r2SCAN meta-GGA run on Ge2N2O (space group Cmc21), +0.8% biaxial strain in the (001) plane finished: lowest zone-center optical phonon frequency (negative if imaginary) = 144.4 cm-1, average ε∞ = 3.829, directionally averaged long-wavelength refractive index = 1.957; vs experiment: Ge2N2O (phase not stated): refractive index = 1.8 (film, GeO2 layer nitrided by long ammonia anneal)
HSE06 hybrid DFT run on tetragonal TaCo2B2 (space group I4/mmm), biaxially strained by -2.25% in the (110) plane finished: density of states N(E) averaged over approximately EF ± 0.2 eV = 0.314 states/eV per atom, total energy per atom referenced to zero strain = 23.12 meV atom⁻¹, average in-plane stress (tensile positive) = -18.24 GPa
MACE-MPA-0 (machine-learned potential) run on orthorhombic HfTaW2Si2 (space group Fmm2) finished: average volume per atom = 16 A^3/atom
DFT (PBEsol) run on monoclinic ordered MgSe0.75Te0.25 (space group Cm) finished: lowest zone-center optical phonon frequency (negative if imaginary) = 44.47 cm-1, average ε∞ = 5.006, directionally averaged long-wavelength refractive index = 2.237
HSE06 hybrid DFT run on monoclinic ZrSnSi2CGe3 (space group Cm) finished: density of states N(E) averaged over approximately EF ± 0.2 eV = 0.079 states/eV per atom
HSE06 hybrid DFT run on tetragonal W8Hg (space group I4/mmm) finished: density of states N(E) averaged over approximately EF ± 0.2 eV = 0.546 states/eV per atom
HSE06 hybrid DFT run on CaWO3 (space group R-3c) (remark: doubtful: it includes the strain energy of another functional's geometry) finished: formation energy per atom = -2.2 eV/atom
SevenNet-l3i5 (machine-learned potential) run on trigonal SrOs2O6 (space group P-31m), biaxially strained by +0.5% in the (0001) plane finished: lowest zone-center optical phonon frequency (negative if imaginary) = 99.19 cm-1
r²SCAN+SOC run on orthorhombic NbRu3 (space group Pmm2) finished: formation energy per atom = -0.1 eV/atom
PET-MAD-S 1.6 (machine-learned potential) run on orthorhombic NbPt (space group Amm2) (remark: without LO-TO splitting) finished: ω_max(Γ) = 215 cm-1
Stillinger-Weber (force field) run on zinc-blende ZnS (space group F-43m), -1% biaxial strain in the (111) plane finished: average volume per atom = 20 A^3/atom; vs experiment: unstrained ZnS (F-43m): volume = 19.09 Å³/atom (diffraction)
HSE06 hybrid DFT run on tetragonal TiNb (space group I4/mmm) finished: average volume per atom = 17 A^3/atom
DFT (PBEsol) run on AuIn2Cu2Sb (space group R-3m) finished: crystallographic density Dx = 9.550 g/cm³, average nearest-neighbor distance = 2.706 Å, length of lattice vector a = 4.250 Å, c-axis lattice parameter = 22.53 Å, average distance from the Cu site to its first coordination shell = 2.665 Å
r2SCAN meta-GGA run on orthorhombic Hf3ZrCN3 (space group Immm) finished: length of lattice vector a = 4.566 Å, unit-cell edge length b = 4.567 Å, c-axis lattice parameter = 9.167 Å, crystallographic density Dx = 11.83 g/cm³, average nearest-neighbor distance = 2.259 Å
DFT (PBEsol) run on Ti2VIr2CuGa2 (space group P-4m2) (remark: without LO-TO splitting) finished: ω_max(Γ) = 292 cm-1
HSE06 hybrid DFT run on rhombohedral Mg4HgS2Se3 (space group R3m), applied [11-20]–[0001] shear of +1.2% finished: average nearest-neighbor distance = 2.515 Å, distance from selenium to the closest atom in its first coordination shell = 2.551 Å, maximum distance from Se to its first-shell neighbors = 2.648 Å
PET-OMAD-S (machine-learned potential) run on cubic antiperovskite Mg3NSb finished: bulk modulus B0 = 84 GPa
r²SCAN+rVV10 run on orthorhombic YCuAg3Zn2 (space group Fmm2) finished: formation energy per atom = -0.2 eV/atom
PET-MAD-S 1.6 (machine-learned potential) run on SrCaF4 (space group I41/amd) (remark: without LO-TO splitting) finished: ω_max(Γ) = 370 cm-1
r²SCAN+D3(BJ)-ATM run on orthorhombic Hf4NbMo (space group Cmmm) finished: average volume per atom = 20 A^3/atom
PET-OMat-S (machine-learned potential) run on monoclinic InGa3P2Sb2 (space group C2) finished: formation energy per atom = -0.2 eV/atom
r2SCAN meta-GGA run on TiV3In2C2 (space group P3m1) finished: electron-phonon resistivity at 300 K = 47 μΩ·cm
HSE06 hybrid DFT run on Cs2SrMnI4Br2 (space group I4/mmm) finished: highest Γ-point phonon frequency of the simulation cell = 180.0 cm-1, highest spin magnetic moment among all atomic sites = 4.642 μ_B
DFT (PBEsol) run on In3Ga2P3As2 (space group Imm2) finished: formation energy per atom = -0.2 eV/atom